First-principles data

## TaTi3Mo2 (space group P4/mmm)
EAM (force field) results
volume: 17 Å³ per atom

## SrYCuSe3 (space group P21/m)
HSE06 results
volume: 25 Å³ per atom

## ordered Hf0.75Zr1.25Au2In (space group Amm2)
HSE06 results
volume: 20 Å³ per atom

## NbSe2Br2 (space group C2/m)
rVV10 results
volume: 26 Å³ per atom
observed: volume 25.58 Å³/atom (293 K, diffraction)

## TiPd2O6 (space group P-31m)
PBEsol results
volume: 10 Å³ per atom

## ordered Mg0.25Zn0.75O (space group P21/m)
PBEsol results
volume: 10 Å³ per atom

## Ba2SrV2O8 (space group R-3m)
PBEsol results
volume: 15 Å³ per atom

## epsilon-HFeO2 (space group Pmn21)
r2SCAN results
volume: 8 Å³ per atom
observed: volume 8.19 Å³/atom (diffraction)

## Pt5CdSi (space group P4/mmm)
r2SCAN results
volume: 16 Å³ per atom

## Ti2RhPtCuAgAl2 (space group I-4)
PET-OMat-S (machine-learned potential) results
volume: 15 Å³ per atom

## K2PtSb2 (space group Cmcm)
r²SCAN+D3(BJ)-ATM results
volume: 32 Å³ per atom

## HfTiS4 (space group P-1)
r²SCAN+D3(BJ) results
volume: 21 Å³ per atom

## Li4Sr2AsPH2 (space group Amm2)
vdW-DF-cx results
volume: 17 Å³ per atom

## La2YIn3Se4S2 (space group P-1)
SevenNet-l3i5 (machine-learned potential) results
volume: 31 Å³ per atom

## BaIr2Sn2 (space group I4/mmm)
r2SCAN results
volume: 24 Å³ per atom

## ThPt2Si2 (space group Fmmm)
SevenNet-l3i5 (machine-learned potential) results
volume: 18 Å³ per atom